1. fcc nickel, magnetic moments reversed on every other (111) plane: GGA-PBEsol highest spin moment of any atom 0.222 μ_B, ΔE relative to the ferromagnetic (FM) start 58.88 meV per Ni atom; vs experiment: Ni (Fm-3m): ordered moment 0.6 μB (for Ni, reduced to saturation at 0 K)
2. Ge3 Mn1 O9 Sr1 in #188: PBE+U net magnetic moment μ 0.00 μB per atom
3. O6 Sb2 Sn1 in #146: r²SCAN+rVV10 conduction-band effective mass 1.18 m0
4. sodium magnesium fluoride in #221: r²SCAN (remark: doubtful: it includes the strain energy of another functional's geometry) energy relative to the Pnma phase 46.33 meV atom⁻¹
5. Al1 In1 N2 in #156, under biaxial strain of +2% in the (0001) plane, other dimensions fixed: PET-OMat-S (machine-learned potential) (remark: without LO-TO splitting) highest phonon wavenumber at q = 0 (without LO–TO splitting) 665 cm⁻¹
6. Co1 Ni2 Pt1 Si4 in #6: GGA-PBEsol near-Fermi-level density of states (DOS, window half-width ≈ 0.2 eV) 0.273 states/eV per atom
7. Au2 La2 Mg1 Sn1 in #156: r²SCAN calculated energy gap 0.00 eV
8. molybdenum disulphide, nanosheet: PBE+D3(BJ) valence band maximum below the vacuum level 5.92 eV
9. Al1 Ga1 Sb2 in #156: PET-MAD-S 1.6 (machine-learned potential) bulk modulus B0 50 GPa
10. Ga1 In1 Te2, nanosheet: PBE+D3 average in-plane Young's modulus of the sheet 47.25 N/m
11. Mg1 O2 Zn1 in #123: GGA-PBE softest optical mode frequency at q = 0 (negative if unstable) 181.2 cm⁻¹, mean electronic dielectric constant ε∞ 4.307
12. InGaAlN3 in Cc: PET-OMAD-S (machine-learned potential) bulk modulus B0 168 GPa
13. Cd4SnSiO8 in C2/m: revPBE+D3(BJ) calculated energy gap 0.48 eV
14. As1 P1 Te4 Zr5 in #160, (0001) in-plane biaxial strain of +1%: PBE+D3(BJ) unit-cell parameter a 3.831 Å, cell parameter along the c axis 60.38 Å, D_calc 6.959 g/cc, ⟨dNN⟩ 2.751 Å, distance from zirconium to the closest atom in its first coordination shell 2.585 Å, d_max from Zr to its first coordination shell 2.965 Å
15. Mo2 Ti1 in #69, +1% uniaxial strain parallel to [010]: GGA-PBE calculated energy gap 0.00 eV
16. alpha-GeTe in R3m: GGA-PBEsol softest optical mode frequency at q = 0 (negative if unstable) 69.24 cm⁻¹
17. Hf1 N3 Ti1 V1 in #107, (001) in-plane biaxial strain of -1.2%: GGA-PBEsol near-Fermi-level density of states (DOS, window half-width ≈ 0.2 eV) 0.481 states/eV per atom, strain energy per atom 6.499 meV atom⁻¹, average in-plane stress (tensile positive) -9.184 GPa
18. Br2 Fe1 N2 V1 in #187: PBE+D2 calculated energy gap 0.00 eV
19. Cd1 Mn1 Se2 in #6, (100) in-plane biaxial strain of +1%: r²SCAN conduction-band effective mass 0.17 m0
20. Ge1 O8 Si2 Sn1 in #35, (001) in-plane biaxial strain of -2%: GGA-PBE conduction-band effective mass 0.29 m0
21. As1 Mg1 Na1 in #129, under biaxial strain of -2.25% in the (001) plane, other dimensions fixed: GGA-PBEsol softest optical mode frequency at q = 0 (negative if unstable) 99.89 cm⁻¹
22. scandium aluminate in #155, at the lattice parameters of GaAlO3: GGA-PBE calculated energy gap 4.66 eV
23. Mo1 O6 S1 in #90: r²SCAN conduction-band effective mass 0.86 m0
24. molybdenum diselenide in #164: rev-vdW-DF2 unit-cell parameter a 3.284 Å, cell parameter along the c axis 6.553 Å, D_calc 6.888 g/cc, ⟨dNN⟩ 2.556 Å; vs experiment: MoSe2 (hexagonal, P63/mmc): density 6.9 g/cm³ (298 K)
25. Ba2 O1 Te1 in #156: r²SCAN calculated minimum direct band gap 1.605 eV; vs experiment: Ba2 O1 Te1 (P4/nmm): optical gap 2.93 eV (for light polarised perpendicular to c, at an unstated temperature, by optical absorption, on a thin flake of a single crystal)
26. Fe1 Rb1 Te2 in #15: GGA-PBE highest spin moment of any atom 2.931 μ_B
27. Cu6 S1 Te5 in #25, (001) in-plane biaxial strain of +0.5%: DFT-LDA (remark: doubtful: it includes the strain energy of another functional's geometry) strain energy per atom 1.278 meV atom⁻¹
28. Ge2 Ni1 Si2 Zr1 in #5: GGA-PBE near-Fermi-level density of states (DOS, window half-width ≈ 0.2 eV) 0.505 states/eV per atom
29. SnGeSeS3 in P1, -0.5% uniaxial strain along [001]: GGA-PBEsol (remark: doubtful) direction-averaged hole mass mh (harmonic mean) 0.514 m0
30. Ca2 Li2 Mg2 O5 in #164: revTPSS calculated minimum direct band gap 4.331 eV
31. rocksalt rubidium chloride: PBE+D3 formation energy from the elements -2.15 eV per atom; vs experiment: formation enthalpy -435.4 kJ/mol (B1, 298.15 K)
32. La1 O6 Y3 in #146: HSE06@PBE calculated energy gap 5.92 eV